Task: estimate the r²SCAN+U result for Li2CrVO4 [C2/m] (remark: the magnetic order is undecided).
Answer: largest atom-resolved magnetic moment 2.40 Bohr magnetons, volume magnetization μ0M 0.16 T and lowest energy among non-FM spin configurations, referenced to FM -53 meV per magnetic atom

Q: What does r²SCAN+U+rVV10 give for Fe2PtCl8 [C2/m]?
A: The largest atom-resolved magnetic moment is 3.83 Bohr magnetons, the volume magnetization μ0M is 0.00 T and the lowest energy among non-FM spin configurations, referenced to FM is -6 meV per magnetic atom.

Task: estimate the r²SCAN+U result for NiFeF6 [P4/mmm].
Answer: largest atom-resolved magnetic moment 4.03 Bohr magnetons, volume magnetization μ0M 0.64 T, magnitude of the spin polarization at the Fermi level 100 % and lowest energy among non-FM spin configurations, referenced to FM 20 meV per magnetic atom

Q: What does DFT-PBEsol give for Y2Co12Ni5 [#8]?
A: The largest atom-resolved magnetic moment is 1.67 Bohr magnetons, the volume magnetization μ0M is 1.02 T, the magnitude of the spin polarization at the Fermi level is 65 % and the lowest energy among non-FM spin configurations, referenced to FM is 141 meV per magnetic atom.

Q: What does r²SCAN+U give for MgV2O4 [#88]?
A: The largest atom-resolved magnetic moment is 1.50 Bohr magnetons, the volume magnetization μ0M is 0.00 T and the lowest energy among non-FM spin configurations, referenced to FM is -24 meV per magnetic atom.
When MgV2O4 (tetragonally distorted spinel, I-4m2) is measured, the ordered moment is 0.47 μB (for V, neutron diffraction).

Q: What does r²SCAN+U give for Co3O2(BO3) [#10]?
A: The largest atom-resolved magnetic moment is 2.58 Bohr magnetons, the volume magnetization μ0M is 0.42 T and the lowest energy among non-FM spin configurations, referenced to FM is -18 meV per magnetic atom.
Measurements on Co3O2(BO3) (Pbam) find an ordered moment of 3.8 μB (for Co, the largest of four cobalt sites, at a low temperature, by neutron diffraction).

Task: estimate the DFT-r2SCAN result for Gd4Ag15In5 [#8] (remark: the magnetic order is undecided).
Answer: largest atom-resolved magnetic moment 7.20 Bohr magnetons, volume magnetization μ0M 0.70 T, magnitude of the spin polarization at the Fermi level 43 % and lowest energy among non-FM spin configurations, referenced to FM 1 meV per magnetic atom

Q: What does r²SCAN+rVV10 give for CuMnSe2 [#33]?
A: The largest atom-resolved magnetic moment is 4.04 Bohr magnetons, the volume magnetization μ0M is 0.53 T, the magnitude of the spin polarization at the Fermi level is 100 % and the lowest energy among non-FM spin configurations, referenced to FM is 66 meV per magnetic atom.

Q: What does DFT-r2SCAN give for Ag2MnTe3 [#44]?
A: The largest atom-resolved magnetic moment is 4.01 Bohr magnetons, the volume magnetization μ0M is 0.21 T, the magnitude of the spin polarization at the Fermi level is 50 % and the lowest energy among non-FM spin configurations, referenced to FM is 30 meV per magnetic atom.

Task: estimate the DFT-PBE result for LiMnVF6 [#163].
Answer: largest atom-resolved magnetic moment 4.22 Bohr magnetons and volume magnetization μ0M 0.33 T

Task: estimate the DFT-r2SCAN result for PaCo3B2 [#191].
Answer: largest atom-resolved magnetic moment 0.45 Bohr magnetons, volume magnetization μ0M 0.13 T, magnitude of the spin polarization at the Fermi level 29 % and lowest energy among non-FM spin configurations, referenced to FM 11 meV per magnetic atom

Q: What does r²SCAN+rVV10 give for Ni2MnF8 [P-1]?
A: The largest atom-resolved magnetic moment is 2.48 Bohr magnetons, the volume magnetization μ0M is 0.28 T and the lowest energy among non-FM spin configurations, referenced to FM is -25 meV per magnetic atom.

Q: What does DFT-r2SCAN give for RbNaCoO(PO4) [#11]?
A: The largest atom-resolved magnetic moment is 2.59 Bohr magnetons, the volume magnetization μ0M is 0.00 T and the lowest energy among non-FM spin configurations, referenced to FM is -290 meV per magnetic atom.

Task: estimate the r²SCAN+U result for Co3TeO6 [R3] (remark: the magnetic order is undecided).
Answer: largest atom-resolved magnetic moment 2.59 Bohr magnetons, volume magnetization μ0M 0.00 T and lowest energy among non-FM spin configurations, referenced to FM -11 meV per magnetic atom
As measured, Co3TeO6 (R3) has an ordered moment of 2.87 μB (for Co, 1.5 K, neutron powder diffraction).

Q: What does DFT-PBE give for EuCuBeSi2 [#119]?
A: The largest atom-resolved magnetic moment is 6.60 Bohr magnetons, the volume magnetization μ0M is 0.99 T, the magnitude of the spin polarization at the Fermi level is 62 % and the lowest energy among non-FM spin configurations, referenced to FM is 2 meV per magnetic atom.

Task: estimate the r²SCAN+rVV10 result for Sn2VWO6 [#1].
Answer: largest atom-resolved magnetic moment 0.71 Bohr magnetons, volume magnetization μ0M 0.00 T and lowest energy among non-FM spin configurations, referenced to FM -18 meV per magnetic atom

Q: What does DFT-r2SCAN give for CaCrF6 [#148]?
A: The largest atom-resolved magnetic moment is 1.62 Bohr magnetons, the volume magnetization μ0M is 0.20 T and the lowest energy among non-FM spin configurations, referenced to FM is 1 meV per magnetic atom.

Q: What does r²SCAN+U give for LiCoVSiO6 [C2] (remark: the magnetic order is undecided)?
A: The largest atom-resolved magnetic moment is 2.61 Bohr magnetons, the volume magnetization μ0M is 0.31 T and the lowest energy among non-FM spin configurations, referenced to FM is 0.0 meV per magnetic atom.

Q: What does DFT-r2SCAN give for NaLiGd2O4 [#4]?
A: The largest atom-resolved magnetic moment is 6.85 Bohr magnetons, the volume magnetization μ0M is 0.00 T and the lowest energy among non-FM spin configurations, referenced to FM is -6 meV per magnetic atom.

Q: What does r²SCAN+U give for LiNd3YbNiO8 [#5] (remark: 4f moments left out)?
A: The largest atom-resolved magnetic moment is 0.91 Bohr magnetons, the volume magnetization μ0M is 0.00 T and the lowest energy among non-FM spin configurations, referenced to FM is -1 meV per magnetic atom.

Q: What does r²SCAN+rVV10 give for palladium trichloride [#167]?
A: The largest atom-resolved magnetic moment is 0.75 Bohr magnetons, the volume magnetization μ0M is 0.00 T and the lowest energy among non-FM spin configurations, referenced to FM is -26 meV per magnetic atom.

Q: What does DFT-r2SCAN give for Ni2CoSe4 [Fd-3m]?
A: The largest atom-resolved magnetic moment is 1.92 Bohr magnetons, the volume magnetization μ0M is 0.05 T and the magnitude of the spin polarization at the Fermi level is 47 %.

Task: estimate the DFT-r2SCAN result for Ba2CeSbO6 [C2/m] (remark: the magnetic order is undecided).
Answer: largest atom-resolved magnetic moment 0.92 Bohr magnetons, volume magnetization μ0M 0.07 T and lowest energy among non-FM spin configurations, referenced to FM 0.0 meV per magnetic atom

Q: What does r²SCAN+U give for LiMo2O4 [#2]?
A: The largest atom-resolved magnetic moment is 1.70 Bohr magnetons, the volume magnetization μ0M is 0.00 T and the lowest energy among non-FM spin configurations, referenced to FM is -117 meV per magnetic atom.

Q: What does r²SCAN+U give for Cs5Co2F12 [#83] (remark: the magnetic order is undecided)?
A: The largest atom-resolved magnetic moment is 3.14 Bohr magnetons, the volume magnetization μ0M is 0.15 T and the lowest energy among non-FM spin configurations, referenced to FM is 0.0 meV per magnetic atom.

Task: estimate the r²SCAN+U result for trimanganese tetroxide [#121].
Answer: largest atom-resolved magnetic moment 3.93 Bohr magnetons, volume magnetization μ0M 0.38 T and lowest energy among non-FM spin configurations, referenced to FM -62.1 meV per magnetic atom
In experiments on Mn3O4 (body-centred tetragonal, I41/amd), the saturation magnetisation is 0.274 T (0 K). In experiments on Mn3O4 (hausmannite, I41/amd), the ordered moment is 3.17 μB (for Mn, 29 K, octahedral B' site).

Task: estimate the DFT-PBE result for vanadium(III) fluoride [#167].
Answer: largest atom-resolved magnetic moment 1.53 Bohr magnetons, volume magnetization μ0M 0.43 T, magnitude of the spin polarization at the Fermi level 100 % and lowest energy among non-FM spin configurations, referenced to FM 32 meV per magnetic atom

Q: What does DFT-r2SCAN give for AgPdF3 [#62]?
A: The largest atom-resolved magnetic moment is 1.30 Bohr magnetons, the volume magnetization μ0M is 0.00 T and the lowest energy among non-FM spin configurations, referenced to FM is -179 meV per magnetic atom.

Task: estimate the r²SCAN+U result for NaNiRuO4 [#2].
Answer: largest atom-resolved magnetic moment 1.57 Bohr magnetons, volume magnetization μ0M 0.00 T and lowest energy among non-FM spin configurations, referenced to FM -95.6 meV per magnetic atom

Q: What does DFT-PBE give for Rb2Mn8Se9 [C2/m]?
A: The largest atom-resolved magnetic moment is 3.72 Bohr magnetons, the volume magnetization μ0M is 0.00 T and the lowest energy among non-FM spin configurations, referenced to FM is -543 meV per magnetic atom.

Q: What does DFT-r2SCAN give for double perovskite Sr2CoReO6?
A: The largest atom-resolved magnetic moment is 2.42 Bohr magnetons, the volume magnetization μ0M is 0.00 T and the lowest energy among non-FM spin configurations, referenced to FM is -15 meV per magnetic atom.

Q: What does r²SCAN+U give for SrCoGe2O6 [#162] (remark: the magnetic order is undecided)?
A: The largest atom-resolved magnetic moment is 2.56 Bohr magnetons, the volume magnetization μ0M is 0.27 T and the lowest energy among non-FM spin configurations, referenced to FM is 0.0 meV per magnetic atom.